{"formula": "BaY2Zn3", "sg": "P4/mmm", "xc": "r2SCAN", "formation energy [eV per atom]": -0.3}
{"formula": "CmP5", "sg": "P21/m", "xc": "r2SCAN", "calculated band gap including spin-orbit coupling [eV]": 0.31}
{"formula": "potassium aluminium tetrafluoride", "sg": "P4/mmm", "xc": "r²SCAN shifted to the HSE06 gap", "ordinary refractive index at 589 nm": 1.38, "RI at 589 nm (along c)": 1.37}
{"formula": "calcia", "sg": "Cmcm", "expt.": "CaO (Fm-3m): band gap 6.9 eV (direct, optical)", "xc": "HSE06", "calculated electronic band gap [eV]": 4.9}
{"formula": "C6H4CuNO2", "sg": "Fdd2", "xc": "r²SCAN+rVV10 shifted to the HSE06 gap", "real part of the refractive index for E ∥ a at 589 nm": 1.98, "refractive index n along [010] at λ = 589 nm": 2.21, "RI at 589 nm (along c)": 2.06}
{"formula": "Y2Au2Zn15", "sg": "R-3m", "xc": "r2SCAN", "bulk modulus [GPa]": 100}
{"formula": "ordered InSb0.75As0.25", "sg": "P-43m", "case": "Sb-121 Moessbauer spectrometry", "xc": "r²SCAN+rVV10", "isomer shift (IS) at the Sb site relative to InSb [mm/s]": 0.49, "nuclear quadrupole coupling constant of antimony [mm/s]": 1.52, "antimony electric field gradient (V_zz) [×10²¹ V/m²]": -3.46, "asymmetry parameter of the electric field gradient at Sb": 0.00}
{"formula": "K3BiTe3", "sg": "P213", "xc": "r²SCAN+rVV10", "C11 [GPa]": 25.6, "C12 [GPa]": 7.3, "C44 [GPa]": 6.8}
{"formula": "Ba2CaAu4Ga3", "sg": "P-4m2", "xc": "r2SCAN", "N_5d(E_F) of Ba in states/(eV·Ba atom)": 0.69, "N_3d(E_F) of Ca in states/(eV·Ca atom)": 0.43, "N_5d(E_F) of Au in states/(eV·Au atom)": 0.094, "N_4s(E_F) of Ga in states/(eV·Ga atom)": 0.051, "N_4p(E_F) of Ga in states/(eV·Ga atom)": 0.81}
{"formula": "Rb2Y2NpO6", "sg": "C2/m", "xc": "r²SCAN+U", "atomic volume [Å^3/atom]": 19}
{"formula": "Mo3PdPtN", "sg": "P213", "xc": "r2SCAN", "Mo–N nearest-neighbor distance [Å]": 2.13, "Pd–Pt nearest-neighbor distance [Å]": 2.58}
{"formula": "InGa2Bi2", "sg": "P4/mbm", "xc": "r²SCAN+rVV10", "bulk modulus [GPa]": 46}
{"formula": "CuS6Br2", "sg": "P-1", "xc": "r²SCAN+rVV10", "calculated minimum direct energy gap [eV]": 0.62}
{"formula": "WMoSe3S", "sg": "P3m1", "xc": "r²SCAN+rVV10", "mean Bader basin volume V_Bader of W [Å^3]": 14.1, "mean Bader basin volume V_Bader of Mo [Å^3]": 13.3, "mean Bader basin volume V_Bader of Se [Å^3]": 23.6, "mean Bader basin volume V_Bader of S [Å^3]": 21.9}
{"formula": "Sr4Pt2Al3", "sg": "C2/m", "xc": "r2SCAN", "electronic density of states N(E_F) with SO coupling [per eV per atom]": 0.41}
{"formula": "MgNiRhGa", "sg": "F-43m", "xc": "r2SCAN", "C11 [GPa]": 170, "C12 [GPa]": 149, "C44 [GPa]": 93.9}
{"formula": "ScRhIrIn", "sg": "F-43m", "xc": "r2SCAN", "intraband plasma frequency [eV]": 3.07, "v_F,rms [×10⁵ m/s]": 5.37, "resistivity–mean free path product (ρλ) [×10⁻¹⁶ Ω m²]": 32.8}
{"formula": "Zn2CrF6", "sg": "P21/c", "xc": "r²SCAN+U", "formation energy relative to the convex hull [meV per atom]": 80, "ρ [g/cm^3]": 4.36}
{"formula": "PdB2S4O16", "sg": "P-1", "xc": "r²SCAN+rVV10", "shear modulus μ [GPa]": 17.2, "modulus of elasticity [GPa]": 43.0, "Poisson's ratio (μ)": 0.25, "ρ [g/cm^3]": 3.03, "incompressibility K [GPa]": 22.4, "Ranganathan–Ostoja-Starzewski anisotropy index": 8.9}
{"formula": "BaNi4Si12", "sg": "Im-3", "xc": "r2SCAN", "ε″ (interband, 3 eV)": 19, "ε″ (interband, 5 eV)": 9.1}
{"formula": "CuGaCrO4", "sg": "C2221", "xc": "r²SCAN+U", "average QTAIM charge of Cu [e]": 1.24, "average QTAIM charge of Ga [e]": 1.94, "average QTAIM charge of Cr [e]": 1.88, "average QTAIM charge of O [e]": -1.27}
{"formula": "ordered W0.5Mo0.5Ni2", "sg": "Pmmm", "xc": "r2SCAN", "optical reflectivity R at 450 nm [%]": 63, "optical reflectivity R at 550 nm [%]": 60, "optical reflectivity R at 633 nm [%]": 59, "optical reflectivity R at 650 nm [%]": 59}
{"formula": "perovskite sodium uranate(V)", "expt.": "ordered moment 0.2 μB (for U, low-temperature neutron powder diffraction)", "xc": "HSE06", "maximum absolute local magnetic moment on U (atomic-sphere integration) [μB]": 0.90}
{"formula": "C16H13FN2O6", "sg": "P21", "xc": "r²SCAN+rVV10", "mean Bader basin volume V_Bader of C [Å^3]": 8.6, "mean Bader basin volume V_Bader of H [Å^3]": 5.7, "mean Bader basin volume V_Bader of O [Å^3]": 16.0, "mean Bader basin volume V_Bader of N [Å^3]": 12.0, "mean Bader basin volume V_Bader of F [Å^3]": 15.3}